PET-OMat-S+D3(BJ) (machine-learned potential) run on In3AlN3As (space group Pm), +2.4% (100) biaxial strain finished: volume per atom = 17.5 Å3/atom
PET-OMAD-S (machine-learned potential) run on Ti2CoNiSi2 (space group R3m), +3% biaxial strain in the (0001) plane finished: volume per atom = 14.6 Å3/atom
r²SCAN run on NaLiTlPO4 (space group I-4) finished: volume per atom = 13.2 Å3/atom
rev-vdW-DF2 run on Te2O2SeS (space group Pm) (remark: doubtful: it relaxed to a cell whose proportions differ from the given one's by over 8%) finished: volume per atom = 19.1 Å3/atom
PET-MAD-S 1.6 (machine-learned potential) run on W3Ru3AgAl (space group Pmm2) finished: volume per atom = 15.0 Å3/atom
GFN1-xTB (tight binding) run on Ti2V2C3 (space group C2/m), -0.75% biaxial strain in the (001) plane finished: volume per atom = 9.9 Å3/atom
HSE06+D3 run on Mo3Se4Te2 (space group P3m1), at 3 GPa finished: volume per atom = 20.9 Å3/atom
GGA-PBEsol run on Ba2OsN2 (space group I4/mmm) finished: volume per atom = 22.0 Å3/atom
r²SCAN run on LaCoIn6 (space group P4/mmm) finished: volume per atom = 24.2 Å3/atom
MACE-MPA-0 (machine-learned potential) run on V4C2SnPb (space group P-6m2) finished: volume per atom = 14.1 Å3/atom
optPBE-vdW run on Ti3NbC2N2 (space group R-3m) finished: volume per atom = 10.3 Å3/atom
PET-OMat-S (machine-learned potential) run on CoPd3Ni4 (space group I4/mmm) finished: volume per atom = 12.6 Å3/atom
r²SCAN run on layered LCO finished: volume per atom = 7.9 Å3/atom; vs experimental value: volume 8.04 Å³/atom (298 K, diffraction)
PET-OMAD-S (machine-learned potential) run on Hg3BeS4 (space group R3m) finished: volume per atom = 22.3 Å3/atom
MACE-MPA-0 (machine-learned potential) run on V6PdPt (space group Pm-3) finished: volume per atom = 13.8 Å3/atom
r2SCAN+rVV10 run on Ni2Si (space group Pnma), +2% uniaxial strain along [010] finished: volume per atom = 10.6 Å3/atom; vs experimental value: unstrained Ni2Si (Pnma): volume 10.92 Å³/atom (diffraction)
vdW-DF2 run on niobium digermanide (NbGe2) (space group I4/mmm), +0.75% (001) biaxial strain finished: volume per atom = 18.4 Å3/atom
HSE06+D3 run on C2H12N12O4 (space group C2/c), 4 GPa finished: volume per atom = 8.1 Å3/atom; vs experimental value: C2H12N12O4 (C2/c) at ambient pressure: volume 9.21 Å³/atom (173 K, diffraction)
vdW-DF2 run on In2TeSe (space group P-6m2) finished: volume per atom = 37.4 Å3/atom
GGA-PBEsol run on WOs2Ga (space group P4/mmm) finished: volume per atom = 14.2 Å3/atom
GGA-PBEsol run on Sc2MnAlO6 (space group R3) finished: volume per atom = 10.2 Å3/atom
r²SCAN run on Ga4Al3P3Sb4 (space group R3m), -1.6% (0001) biaxial strain finished: volume per atom = 24.6 Å3/atom
r²SCAN run on Mg2Al3GaO8 (space group R-3m) finished: volume per atom = 9.7 Å3/atom
vdW-DF2 run on MgIn2O4 (space group Cmce) finished: volume per atom = 13.7 Å3/atom